{"compound": "La3Co2Zn9", "space_group": "Immm", "method": "r2SCAN", "V/N [Å³ per atom]": 19}
{"compound": "InAlVF6", "space_group": "P312, no. 149", "method": "r²SCAN+U", "V/N [Å³ per atom]": 16}
{"compound": "monoclinic Na3Sc2(PO4)3", "space_group": "Cc, no. 9", "method": "r2SCAN", "V/N [Å³ per atom]": 13, "observed": "volume 13.03 Å³/atom (diffraction)"}
{"compound": "C40H28O2P2", "space_group": "P-1, no. 2", "method": "r²SCAN+rVV10", "V/N [Å³ per atom]": 10}
{"compound": "Mg6In2Ga", "space_group": "P-62m, no. 189", "method": "r2SCAN", "V/N [Å³ per atom]": 22}
{"compound": "NiIrSi", "space_group": "F-43m, no. 216", "method": "r2SCAN", "V/N [Å³ per atom]": 13}
{"compound": "LaFe2Al5", "space_group": "Immm, no. 71", "method": "r2SCAN", "V/N [Å³ per atom]": 18}
{"compound": "MnSnGeO6", "space_group": "P42nm", "method": "r²SCAN+U", "V/N [Å³ per atom]": 10}
{"compound": "LaRhN3", "space_group": "Cmmm, no. 65", "method": "r2SCAN", "V/N [Å³ per atom]": 14}
{"compound": "VPdPtAu", "space_group": "P4mm", "method": "r2SCAN", "V/N [Å³ per atom]": 15}
{"compound": "PbN2Cl2", "space_group": "C2/m, no. 12", "method": "r²SCAN+rVV10", "V/N [Å³ per atom]": 28}
{"compound": "CaLaRh4Sn2", "space_group": "P-6m2", "method": "r2SCAN", "V/N [Å³ per atom]": 21}
{"compound": "Nb4Pt5Sn5", "space_group": "I-4", "method": "r2SCAN", "V/N [Å³ per atom]": 22}
{"compound": "SrLaGe3", "space_group": "Cmcm", "method": "r2SCAN", "V/N [Å³ per atom]": 26}
{"compound": "LaNb6Sn6", "space_group": "P6/mmm", "method": "r2SCAN", "V/N [Å³ per atom]": 22}
{"compound": "Tl2CuNpCl8", "space_group": "P2/m", "method": "r²SCAN+rVV10", "V/N [Å³ per atom]": 29}
{"compound": "V9Ga2Sn", "space_group": "Pmmm, no. 47", "method": "r2SCAN", "V/N [Å³ per atom]": 14}
{"compound": "Sr2HfVO6", "space_group": "C2/m, no. 12", "method": "r²SCAN+U", "V/N [Å³ per atom]": 13}
{"compound": "Ni2AuTe3", "space_group": "P-3m1, no. 164", "method": "r2SCAN", "V/N [Å³ per atom]": 21}
{"compound": "SrPt", "space_group": "Cmcm, no. 63", "method": "r2SCAN", "V/N [Å³ per atom]": 26}
{"compound": "GdLuCu2O2S2", "space_group": "P4mm, no. 99", "method": "r2SCAN", "V/N [Å³ per atom]": 15}
{"compound": "SrPd4Ag", "space_group": "F-43m, no. 216", "method": "r2SCAN", "V/N [Å³ per atom]": 18}
{"compound": "Tl8Bi", "space_group": "I4/mmm", "method": "r2SCAN", "V/N [Å³ per atom]": 31}
{"compound": "TlPu2I6", "space_group": "P-31m, no. 162", "method": "r²SCAN+rVV10", "V/N [Å³ per atom]": 45}